First-principles data

crystal & space group & case & measured & functional & remark & result \\
\hline
La-Y-Au-Pb compound La3YAu4Pb4 & C2/m & at the lattice parameters of La3YAu4Ge4 & - & r2SCAN+SOC & - & DOS near EF (about ±0.4 eV) 0.459 states/eV per atom \\
Ti-Pd-Ag compound TiPd2Ag4 & C2/m & - & - & r2SCAN & - & lattice parameter along the a axis 9.556 Å; unit-cell parameter b 3.726 Å; cell parameter along the c axis 6.466 Å; D_calc 10.05 g/cm^3; ⟨dNN⟩ 2.716 Å; lattice parameter β (conventional cell) 96.42 degrees \\
silver gold tin antimonide AgAu5Sn4Sb4 & P-1 & external pressure of 4 GPa & - & PBEsol & - & DOS near EF (about ±0.4 eV) 0.380 states/eV per atom \\
Na2TeO4 & I4/mmm & - & Na2TeO4 (phase not stated): formation enthalpy -1270.7 kJ/mol (298 K) & PBEsol & - & ΔHf -1.41 eV atom⁻¹ \\
MgTlO6Br & P312 & on the lattice of MgTlO6I & - & PBEsol & - & compression modulus 89 GPa \\
MoBiF6 & R-3 & - & - & r2SCAN & - & highest spin magnetic moment among all atomic sites 2.588 μB; median optical transition energy 8.880 eV \\
iron gallium carbide Fe2GaC & P-6m2 & - & - & PBEsol & - & Debye temperature from elastic wave velocities 482.8 K \\
lead selenide PbSe & I4/mmm & - & PbSe (cubic, Fm-3m): bulk modulus 54 GPa (from elastic constants) & r2SCAN+rVV10 & - & compression modulus 54 GPa \\
In4TeSe2S & P3m1 & - & - & r2SCAN+D3(BJ) & - & mean atomic volume 30.4 Å³ per atom \\
cesium magnesium tin arsenide CsMg2Sn2As3 & Pmmm & - & - & HSE06 & doubtful: it includes the strain energy of another functional's geometry & ΔHf -0.33 eV atom⁻¹ \\
Hf-Fe-Ga compound Hf5Fe4Ga & P4/mmm & - & - & LDA & doubtful & spin polarization P close to the Fermi level 21.61 % \\
Mg-Sc-Pd-Pt compound Mg2Sc2Pd3Pt9 & Cm & Cm ordered phase, 42% dissimilar pairs & - & BEEF-vdW & doubtful: it includes the strain energy of another functional's geometry & ΔHf -0.75 eV atom⁻¹ \\
thorium tin sulfide ThSnS3 & P21/m & - & - & PBEsol & - & directionally averaged hole effective mass (harmonic mean) 0.951 m_0; GH 31.14 GPa; E_Hill 78.74 GPa; Poisson's ratio (Voigt–Reuss–Hill average) 0.264; longitudinal wave speed cL in a polycrystal 3.969 km s⁻¹ \\
Ta-Co compound TaCo7 & Fm-3m & - & - & PBEsol & - & mean atomic volume 11.2 Å³ per atom \\
Fe-Rh compound Fe3Rh2 & P4/mmm & - & Fe0.6Rh0.4 (alloy): saturation moment per atom 2.26 μB (0 K) & LDA & - & magnetic moment per atom 2.12 μB per atom \\
PbMn2F6 & P-31m & spins alternating (11-20) planes & - & LAK & - & magnetic moment per atom 0.00 μB per atom \\
LaIrSbO6 & P-31m & - & - & optB88-vdW & doubtful: it includes the strain energy of another functional's geometry & ΔHf -1.97 eV atom⁻¹ \\
titanium cobalt tin silicide Ti4Co8Sn3Si & R-3m & - & - & SevenNet-l3i5 (machine-learned potential) & - & ΔHf -0.48 eV atom⁻¹ \\
Hf-Pd compound Hf4Pd & I4/mmm & - & - & r2SCAN & - & mean atomic volume 20.5 Å³ per atom \\
cadmium mercury zinc selenide Cd3HgZn4Se8 & R3m & external pressure of 3 GPa & - & r2SCAN & - & directionally averaged hole effective mass (harmonic mean) 0.324 m_0 \\
RaAgSF & P4/nmm & +1.5% uniaxial strain along [001] & - & HSE06 & - & CBM effective mass 0.30 m_0 \\
rock-salt ZnTe & - & - & - & LDA & - & DOS near EF (about ±0.2 eV) 0.542 states/eV per atom; ⟨vF⟩ 6.425 10⁵ m/s \\
Ba-Sn compound Ba3Sn5 & Cmcm & under biaxial strain of +1% in the (001) plane & unstrained Ba3Sn5 (Cmcm): volume 34.51 Å³/atom (diffraction) & PET-MAD-S 1.6 (machine-learned potential) & - & mean atomic volume 36.1 Å³ per atom \\
V-Ru compound VRu3 & I4/mmm & - & - & MACE-MPA-0 (machine-learned potential) & - & ΔHf -0.05 eV atom⁻¹ \\